Simulation summary

Formula & Symmetry & Case & Method & Remark & Result & experimental value \\
\hline
Cu$_{6}$PtNi & No. 225 & - & DFT-PBE & - & frequency of the lowest Γ-point optical mode (negative values denote imaginary frequencies) 88.66 cm^-1 & - \\
GaInNAs & No. 156 & +2.4% uniaxial strain along [0001] & DFT-PBE & - & DOS near E$_{F}$ (about ±0.2 eV) 0.117 states/eV per atom & - \\
CuSr$_{2}$O$_{3}$ & No. 71 & +1.5% uniaxial strain along [010], other dimensions held & DFT (r2SCAN) & - & calculated energy band gap 0.00 eV & unstrained CuSr2O3 (single-chain cuprate, Immm): band gap 1.5 eV \\
Ta$_{3}$Co$_{2}$RbO$_{10}$ & No. 123 & - & PBE+U & - & lattice constant a 3.948 angstrom; unit-cell parameter c 15.04 angstrom & - \\
Hf2Si2Ge3C & Fmm2 & - & DFT-PBE & - & V/N 18.9 A^3/atom & - \\
Fe$_{3}$Mn & No. 123 & - & DFT-PBEsol & doubtful: it includes the strain energy of another functional's geometry & formation energy per atom 0.07 eV atom⁻¹ & - \\
ordered TiSe$_{0.25}$S$_{1.75}$ & - & two-dimensional structure, +1.5% uniaxial strain along a shortest lattice vector, other dimensions held & GFN1-xTB (tight binding) & doubtful: the cells may differ in a second way, such as a distortion that only some of them made, so their differences needn't come from the stated change & E(ε) − E(0) 1.245 meV per atom; 2D uniaxial stress σ (positive in tension) 0.767 N/m & - \\
ordered Hf$_{0.25}$Ti$_{0.75}$Si$_{0.5}$Ge$_{0.5}$ & No. 6 & -1.2% uniaxial strain along [100] & DFT-PBE & - & longest Ti–X distance (X = first-shell neighbor) 2.943 angstrom; mean transverse normal strain 0.291 % & - \\
ReWTe$_{4}$ & No. 187 & at 0.5 GPa & DFT (LDA) & - & magnetic moment 0.00 μ_B/atom & - \\
NbScPb$_{2}$O$_{6}$ & No. 25 & - & DFT (LDA) & - & calculated direct gap E$_{g}$,dir 2.300 eV & NbScPb2O6 (alloy, Pm-3m): band gap 3.2 eV (optical absorption edge) \\
Cu2InGaO4 & P-3m1 & - & DFT-PBEsol & - & arithmetic mean of the Voigt and Reuss shear moduli 44.39 GPa; VRH Young's modulus 121.1 GPa; elastic constant C$_{11}$ 191.7 GPa; elastic constant C$_{12}$ 86.81 GPa; elastic constant C$_{13}$ 113.5 GPa & - \\
PtSn$_{2}$S$_{4}$Se$_{2}$ & - & two-dimensional structure, -0.8% biaxial strain in its plane & HSE06@PBE & - & valence band maximum below the vacuum level 6.72 eV & - \\
SrAl2NbO6 & P-3m1 & - & DFT-PBE & - & volumetric mass density 4.558 g/cm³; mean NN distance 1.929 angstrom; lattice constant a 3.465 angstrom; unit-cell parameter c 11.58 angstrom; avg. NN distance at the Nb site (8 neighbors) 2.175 angstrom & - \\
NbMoS3Se & - & sheet, +0.5% biaxial strain in its plane & PW91 & - & DOS near E$_{F}$ (about ±0.2 eV) 0.562 states/eV per atom & - \\
Ga3AlP3As & Amm2 & - & DFT-PBEsol & - & calculated energy band gap 1.20 eV & - \\
La2MoFeGe2 & P-4m2 & - & SevenNet-0 (machine-learned potential) & doubtful: it relaxed to a cell whose proportions differ from the given one's by over 8%; without LO-TO splitting & ω$_{max}$(Γ) 225 cm^-1 & - \\
Bi-I & - & - & DFT (LDA) & - & bulk modulus 43 GPa & bulk modulus 30.8 GPa (295 K, measured on polycrystal) \\
Cd$_{5}$ZnTe$_{6}$ & No. 157 & -2% biaxial strain in the (0001) plane & WC & - & V/N 32.0 A^3/atom & - \\
MoCrMg$_{2}$O$_{8}$ & No. 119 & - & MACE-MPA-0 (machine-learned potential) & - & V/N 12.5 A^3/atom & - \\
spinel Ti$_{2}$LiO$_{4}$ & No. 227 & -1.5% biaxial strain in the (001) plane & DFT-PBEsol & - & V/N 10.3 A^3/atom & unstrained Ti2LiO4 (Fd-3m): volume 10.55 Å³/atom (diffraction) \\
BiAlO$_{4}$ & No. 154 & - & DFT (r2SCAN) & doubtful: it includes the strain energy of another functional's geometry & formation energy per atom -1.66 eV atom⁻¹ & - \\
NbCoO$_{4}$ & No. 65 & at 15 GPa & WC & - & V/N 9.6 A^3/atom & NbCoO4 (C2/m) at ambient pressure: volume 11.76 Å³/atom (diffraction) \\
ScBN2 & Aem2 & on the lattice of GaBN2 & vdW-DF-C09 & doubtful & harmonic average of the effective mass of holes over crystal directions 1.243 mₑ & - \\
PbHfCaSrO$_{6}$ & No. 216 & - & revTPSS & - & effective mass of electrons 0.31 mₑ & - \\